Computed values

Crystal & Symmetry & System & Functional & Remark & Result & measured \\
\hline
germanium carbide & - & two-dimensional (2D) nanosheet, parallel bilayer, C-on-Ge stacking & DFT-HSE06 & doubtful & E_vac − E_CBM 2.55 eV & - \\
GeBrI & - & two-dimensional (2D) nanosheet & WC & - & computed band gap 2.28 eV & - \\
HfZrW2N4 & P-3m1 & 1 + 1 superlattice & DFT-r2SCAN & - & mean density of states in a window of roughly ±0.4 eV centred on EF 0.299 states/eV per atom & - \\
PbSb2Te4 & - & two-dimensional (2D) nanosheet & HSEsol & - & computed min. direct gap 1.252 eV & - \\
fcc lead & - & - & SCAN & - & isotropically averaged Drude plasma energy 9.413 eV; directionally averaged resistivity–mean free path product 8.231 10⁻¹⁶ Ω m² & plasma energy = 7.36 eV (Drude fit by eye to infrared optical constants) \\
Sb2SeTe2 & - & two-dimensional (2D) nanosheet, bilayer, one layer rotated by 180°, Te directly above Sb & PBEsol+D3(BJ) & - & computed min. direct gap 0.443 eV & - \\
InGaB2P2Sb2 & P3m1 & 3/3 superlattice & DFT (LDA) & - & volume per atom 19.8 A^3/atom & - \\
Bi2Se2Te & - & two-dimensional (2D) nanosheet & PBE0@PBE & - & computed min. direct gap 2.537 eV & - \\
Cu3Sn & P6_3/mmc & - & DFT-r2SCAN & doubtful: it includes the strain energy of another functional's geometry & formation energy per atom 0.03 eV per atom & Cu3Sn (orthorhombic Cu3Ti type, Pmmn): formation enthalpy = -32.8 kJ/mol \\
SnSiCS & - & sheet, two layers, turned 180°, Sn over Sn & PBE+D3(BJ) & doubtful & ionization potential (IP) 3.68 eV & - \\
Li4BaNaSi2 & Pmm2 & 1/1 superlattice & DFT-PBE & - & formation energy per atom -0.17 eV per atom & - \\
SnPbSTe & Pm & 2/2 superlattice & DFT-PBE & - & volume per atom 32.3 A^3/atom & - \\